Computed values

| compound | symmetry | system | functional | remark | highest Γ-point phonon frequency [cm⁻¹] | observed |
|---|---|---|---|---|---|---|
| L12 ZrPt3 | Pm-3m | -0.75% biaxial strain in the (001) plane | PBEsol | without LO-TO splitting | 183 | - |
| BaIrNiZn | R3m, #160 | - | PBEsol | without LO-TO splitting | 243 | - |
| ordered Zr0.5Ti0.5S3 | Pm, #6 | shear strain of +5.4% between the [010] and [001] directions | r²SCAN+D3(BJ) | without LO-TO splitting | 576 | - |
| YRhCoP2 | I-4m2, #119 | lattice fixed to that of CaRhCoP2 | PBEsol | without LO-TO splitting | 396 | - |
| MgZn2As2 | P-3m1 | on the lattice of MgZn2P2 | r2SCAN | without LO-TO splitting | 271 | - |
| rhombohedral LaAlO3 | R-3c | +0.75% shear strain between [1-100] and [11-20] | PBEsol | without LO-TO splitting | 752 | - |
| Au3In | P4/mmm, #123 | - | PBEsol | without LO-TO splitting | 160 | - |
| MgPbS2 | P63mc | - | rVV10 | without LO-TO splitting | 383 | - |
| NbAs | I41md, #109 | +2% biaxial strain parallel to (110) | r2SCAN | without LO-TO splitting | 260 | unstrained NbAs (non-centrosymmetric body-centred tetragonal (NbAs type), I41md): highest zone-centre phonon 268.2 cm⁻¹ (single crystal, 300 K, polarized micro-Raman) |
| Rh5Pb | R32, #155 | - | MACE-MPA-0 (machine-learned potential) | without LO-TO splitting | 172 | - |
| Ba2IrZnO6 | Fm-3m, #225 | external pressure of 12 GPa | r2SCAN | not the ground state; without LO-TO splitting | 798 | - |
| Ti2Pt2NiCuAl2 | P-4m2 | at 10 GPa | r2SCAN | without LO-TO splitting | 367 | - |
| delta-Al3Ni2 | - | shear strain of +2.25% between the [0001] and [11-20] directions | HSE06 | without LO-TO splitting | 379 | - |
| NbOCl2Br | C2/m, #12 | external pressure of 2 GPa | HSE06+D3(BJ) | without LO-TO splitting | 429 | - |
| InSbS4 | P2/m | -1.5% uniaxial strain along [010], other dimensions held | rVV10 | doubtful: it relaxed to a cell whose proportions differ from the given one's by over 8%; without LO-TO splitting | 316 | - |
| WSe3 | Im-3, #204 | -3% biaxial strain parallel to (001) | GFN1-xTB (tight binding) | without LO-TO splitting | 325 | - |
| NiRhF6 | R-3, #148 | -2.4% biaxial strain parallel to (0001) | r2SCAN | without LO-TO splitting | 573 | - |
| Hf3SSe4Te | P3m1, #156 | +1% strain along [11-20], no Poisson relaxation | r²SCAN+D3(BJ) | without LO-TO splitting | 295 | - |
| CsCaP | P-62m, #189 | - | PBEsol | without LO-TO splitting | 257 | - |
| EuAg4Sb2 | R-3m | - | PBEsol | without LO-TO splitting | 154 | - |
| InB3Sb4 | P-4m2, #115 | - | PBEsol | without LO-TO splitting | 572 | - |
| CdSnO3 | P21/m, #11 | - | WC | without LO-TO splitting | 646 | - |
| Nb6SnBi | Pm-3, #200 | - | PBEsol | without LO-TO splitting | 203 | - |
| LaAuGa2Al4 | P4/mmm | - | HSE06 | without LO-TO splitting | 345 | - |
| InSnSb | P63mc, #186 | - | PET-MAD-S 1.6 (machine-learned potential) | without LO-TO splitting | 138 | - |
| YAl2B2N5 | Imm2 | - | PET-OMat-S (machine-learned potential) | without LO-TO splitting | 909 | - |
| Hf2SnGeO8 | C222, #21 | - | r2SCAN | without LO-TO splitting | 837 | - |
| Sn2As2Te5 | P-3m1, #164 | -1% biaxial strain parallel to (0001) | r²SCAN+rVV10 | without LO-TO splitting | 185 | - |
| HfSn2O6 | R-3, #148 | external pressure of 2 GPa | HSE06+D3(BJ) | without LO-TO splitting | 644 | - |
| N | P63/mmc | +4.5% uniaxial strain along [11-20] | LDA | without LO-TO splitting | 2290 | unstrained N2 (Pa-3): highest zone-centre phonon 2328 cm⁻¹ (Raman) |
| InGa4BAs6 | P3m1, #156 | - | PET-MAD-S 1.6+D3(BJ) (machine-learned potential) | without LO-TO splitting | 628 | - |
| Mg6SeTe5 | R3, #146 | biaxially strained by +3% in the (10-10) plane, cell otherwise fixed | PBEsol | without LO-TO splitting | 255 | - |